Within BLYP, B33 HfPt in Cmcm is found to have an a-axis length of 3.507 Å, a lattice constant b of 10.503 Å and a c lattice constant of 4.310 Å.
Within revPBE, LaCu2 in P6/mmm is found to have an a-axis length of 4.380 Å and a c lattice constant of 3.891 Å. In experiments on it, a = 4.345, c = 3.819 Å (diffraction).
Within r²SCAN+rVV10, Nb₂SnC MAX phase is found to have an a-axis length of 3.255 Å and a c lattice constant of 13.758 Å. As measured, it has a = 3.238 Å (powder, X-ray diffraction).
α-MnMoO4 in C2/m was studied in r²SCAN+U, where its a-axis length equals 10.531 Å, its lattice constant b equals 9.528 Å, its c lattice constant equals 7.174 Å and its crystallographic angle β equals 106.48 °. As measured, it has a = 10.469, b = 9.516, c = 7.143 Å (single crystal, single-crystal X-ray diffraction, on the paper's own axes).
cubic Co₂MnSn in Fm3̄m was studied in HSE, where its a-axis length equals 6.168 Å. Measurements on it find a = 5.991 Å (D0_3).
tetragonal Sc₂Co in I4/mcm was studied in vdW-DF-cx, where its a-axis length equals 6.217 Å and its c lattice constant equals 5.561 Å. As measured, Sc2Co (I4/mcm) has a = 6.375, c = 5.616 Å (CuAl2 type).
monoclinic Hg₂SO₄ in P2/c was studied in SCAN, where its a-axis length equals 6.272 Å, its lattice constant b equals 4.440 Å, its c lattice constant equals 8.386 Å and its crystallographic angle β equals 91.61 °. Measurements on it find a = 6.28, b = 4.427, c = 8.367 Å (X-ray diffraction, on the paper's own axes).
hexagonal Nd₃Ni₁₃B₂ in P6/mmm was studied in AM05, where its a-axis length equals 4.950 Å and its c lattice constant equals 10.801 Å. Measurements on Nd3Ni13B2 (P6/mmm) find a = 5.023 Å (298 K).
NiAs-type PtSn was studied in r²SCAN0, where its a-axis length equals 4.100 Å and its c lattice constant equals 5.451 Å. Experimentally, it has a = 4.108, c = 5.45 Å (diffraction).
Within rVV10, monoclinic K₂AgIn₃Se₆ in C2/c is found to have an a-axis length of 11.848 Å, a lattice constant b of 11.845 Å, a c lattice constant of 21.541 Å and a crystallographic angle β of 98.23 °.
CeCu2Si2 in I4/mmm was studied in vdW-DF2, where its a-axis length equals 4.219 Å and its c lattice constant equals 10.165 Å. Measurements on CeCu2Si2 (I4/mmm) find a = 4.094, c = 9.93 Å (ThCr2Si2 type, 298 K).
beta-K₃AlF₆ was studied in RPBE, where its a-axis length equals 13.931 Å and its c lattice constant equals 8.941 Å.
hexagonal Lu₅Si₃ in P6₃/mcm was studied in r²SCAN+rVV10, where its a-axis length equals 8.164 Å and its c lattice constant equals 6.097 Å. Experiment gives it a = 8.241 Å (Mn5Si3 type).
Within GGA-PBE, MoPt2-type VPt2 in Immm is found to have an a-axis length of 2.745 Å, a lattice constant b of 3.817 Å and a c lattice constant of 8.422 Å. Measurements on it find a = 2.724, b = 8.302 Å (X-ray powder diffraction, on the paper's own axes).
Within vdW-DF2, tetragonal Cu₂ZnGeSe₄ in I4̄ is found to have an a-axis length of 5.862 Å and a c lattice constant of 11.647 Å. When Cu2ZnGeSe4 (I-4) is measured, a = 5.608, c = 11.037 Å.
Within MS2, monoclinic Mg₇Si₄O₁₄(OH)₂ in C2 is found to have an a-axis length of 10.187 Å, a lattice constant b of 11.579 Å, a c lattice constant of 5.657 Å and a crystallographic angle β of 126.41 °.
hexagonal EuAuSb in P6₃/mmc was studied in r²SCAN+D4, where its a-axis length equals 4.687 Å and its c lattice constant equals 8.355 Å. In the lab, it shows a = 4.669, c = 8.486 Å (Ni2In type, powder, X-ray diffraction).
orthorhombic LuNiC₂ in Amm2 was studied in r²SCAN+D4, where its a-axis length equals 3.446 Å, its lattice constant b equals 4.449 Å and its c lattice constant equals 5.909 Å. In experiments on LuNiC2 (Amm2), a = 3.451, b = 4.479, c = 5.986 Å (single crystal, 298 K, single-crystal XRD, on the paper's own axes).
Within GGA-PBEsol, Co2Si in Pnma is found to have an a-axis length of 4.806 Å, a lattice constant b of 3.671 Å and a c lattice constant of 6.975 Å. Experimentally, it has a = 4.906, b = 3.729, c = 7.09 Å (powder, Guinier X-ray diffraction, on the paper's own axes).
Within revPBE+D3, Ca4GdO(BO3)3 in Cm is found to have an a-axis length of 8.088 Å, a lattice constant b of 16.050 Å, a c lattice constant of 3.549 Å and a crystallographic angle β of 101.13 °. In experiments on it, a = 8.105, b = 16.032, c = 3.56 Å (295 K, powder XRD, on the paper's own axes).
CaB6 in Pm-3m was studied in rVV10, where its a-axis length equals 4.142 Å. Measurements on CaB6 (Pm-3m) find a = 4.153 Å (CaB6 type).
Within rVV10, CdCl2-type NiI₂ is found to have an a-axis length of 3.992 Å and a c lattice constant of 19.290 Å. As measured, it has a = 3.892 Å (CdCl2 type).
HoPt3 in Pm-3m was studied in LDA, where its a-axis length equals 4.015 Å. Experiment gives HoPt3 (Pm-3m) a = 4.058 Å (ordered Cu3Au type).
rhombohedral MnPSe₃ in R3̄ was studied in r²SCAN+D3 (remark: D3 may have made this false), where its a-axis length equals 6.344 Å and its c lattice constant equals 20.005 Å. As measured, it has a = 6.387, c = 19.996 Å (rhombohedral layered van der Waals, hexagonal setting, diffraction).